DFT results

- orthorhombic MnPd5Pt2 (space group No. 55): DFT-r2SCAN states at the Fermi level per eV per atom of its element (Mn 3d) 0.21, states at the Fermi level per eV per atom of its element (Pd 4d) 1.24, states at the Fermi level per eV per atom of its element (Pt 5d) 1.37
- tetragonal V4Mo3Pt (space group No. 123): DFT-r2SCAN mean Bader basin volume (V) 10.2 Å³, mean Bader basin volume (Mo) 17.2 Å³, mean Bader basin volume (Pt) 21.4 Å³
- orthorhombic Y2PdSe (space group No. 63): DFT-r2SCAN volume 23.4 Å³ per atom
- orthorhombic Sr2MgAg2Zn (space group No. 72): DFT-r2SCAN unscreened plasma energy of free electrons 4.39 eV, least unscreened plasma energy over polarisations 2.83 eV, lowest plasmon 4.61 eV, width of clear window above plasmon 0.00 eV, plasmonic quality −ε1/ε2 at 633 nm 0.84, sunlight absorbed by an opaque piece 26 %
- rhombohedral CsLiGa2H8 (space group No. 148): r2SCAN + spin-orbit coupling valence spin splitting 0.00 meV, valence spin splitting coefficient α 0.00 eV Å, conduction spin splitting 0.00 meV, conduction spin splitting coefficient α 0.00 eV Å
- GdB6 (space group Pm-3m): DFT-r2SCAN volume 9.8 Å³ per atom [experiment: volume 9.93 Å³/atom (diffraction)]
- orthorhombic La3ZnO6 (space group No. 36): DFT-r2SCAN magnetisation 0.073 T, spin polarisation at Fermi level -96 %
- monoclinic La8CoIr2 (space group No. 12), 193Ir nuclear gamma resonance (NGR) spectrum: DFT-r2SCAN isomer shift against Ir metal (Ir) 3.12 mm/s